When tetragonal ordered Si0.5Ge0.5 (#115) (ε_[100] = +1%, uniaxial) is calculated with HSE06, the computed E_g (direct) is 1.032 eV.
We ran HSE06 on RbLaIn2Cl6 (R3) (+1.6% biaxial strain in the (10-10) plane, other dimensions held) and found that its computed E_g (direct) is 4.630 eV.
We ran HISS+SOC on tetragonal CuAgZnSiSe4 (#82) and found that its computed E_g (direct) is 1.890 eV.
We ran PBEsol on Ga2AlN3 (I-4m2) (+1.6% uniaxial strain along [110]) and found that its computed E_g (direct) is 2.340 eV. As measured, Ga2AlN3 (alloy, P63mc) has a band gap of 4.09 eV (film, photoluminescence peak).
When cubic ordered Mg0.75Hg0.25Se (#215) (biaxially strained by +2.4% in the (111) plane, cell otherwise fixed) is calculated with MS2, the computed E_g (direct) is 1.620 eV.
When Sc6AlN7 (Immm) (+1.6% biaxial strain in the (001) plane, other dimensions held) is calculated with HSE12s, the computed E_g (direct) is 1.669 eV, the strain energy per atom is 9.712 meV atom⁻¹ and the average in-plane normal stress (+ tensile, − compressive) is 8.670 GPa.
We ran HSE06+D3(BJ) on monoclinic KSnFI2 (#11) (-1.5% biaxial strain parallel to (001)) and found that its computed E_g (direct) is 3.369 eV, its strain energy per atom is 1.443 meV atom⁻¹ and its average in-plane normal stress (+ tensile, − compressive) is -0.530 GPa.
We ran DD-RSH-CAM on cubic PdGa2F6 (#225) and found that its computed E_g (direct) is 3.946 eV.